Simulation summary

| compound | space group | case | observed | method | result |
|---|---|---|---|---|---|
| Mg₃Zn₅O₈ | Pm | +2% axial strain in the [001] direction | - | r2SCAN | lattice constant a 7.793 Å; lattice constant b 3.234 Å; lattice constant c 7.584 Å; density 4.602 g/cm³; mean distance to the nearest neighbour 1.971 Å; shortest distance from O to its first shell of neighbours 1.957 Å |
| Li₂TaNbO₆ | R3 | +2.4% axial strain in the [112̄0] direction | - | PBEsol | lattice constant a 5.156 Å; lattice constant c 13.71 Å; density 5.975 g/cm³; mean distance to the nearest neighbour 1.935 Å; shortest distance from Ta to its first shell of neighbours 1.902 Å; longest distance from Ta to its first shell of neighbours 2.102 Å |
| Sr₂NdIn | Fm3̄m | - | - | PBE | lattice constant a 8.467 Å; density 4.753 g/cm³; mean distance to the nearest neighbour 3.666 Å |
| In₅PAs₄ | I4̄m2 | +1.5% axial strain in the [110] direction | - | r2SCAN | lattice constant a 4.316 Å; lattice constant c 30.13 Å; density 5.355 g/cm³; mean distance to the nearest neighbour 2.626 Å; shortest distance from As to its first shell of neighbours 2.642 Å; longest distance from As to its first shell of neighbours 2.644 Å |
| MnFeCoSn | F4̄3m | - | a = 5.999 Å (powder XRD) | PBEsol | lattice constant a 5.881 Å; density 9.419 g/cm³; mean distance to the nearest neighbour 2.547 Å; shortest distance from Mn to its first shell of neighbours 2.547 Å; longest distance from Mn to its first shell of neighbours 2.547 Å |
| In₃Ga₂AsSb₄ | R3m | (0001) biaxial strain, ε = -1.6% | - | PBEsol | lattice constant a 4.369 Å; lattice constant c 55.05 Å; density 5.724 g/cm³; mean distance to the nearest neighbour 2.670 Å; shortest distance from Ga to its first shell of neighbours 2.609 Å; longest distance from Ga to its first shell of neighbours 2.665 Å |
| Pt₄SiGe₃ | Pm | (001) biaxial strain, ε = +2% | - | r2SCAN | lattice constant a 5.861 Å; lattice constant b 3.748 Å; lattice constant c 5.980 Å; density 12.97 g/cm³; mean distance to the nearest neighbour 2.466 Å; shortest distance from Pt to its first shell of neighbours 2.395 Å |
| zinc metasilicate | C2/m | - | ZnSiO3 (ilmenite, R-3): density = 5.253 g/cm³ (X-ray density, powder X-ray diffraction) | PBE | lattice constant a 12.31 Å; lattice constant b 2.855 Å; lattice constant c 5.818 Å; density 4.775 g/cm³; mean distance to the nearest neighbour 1.776 Å; β of the conventional cell 105.7 ° |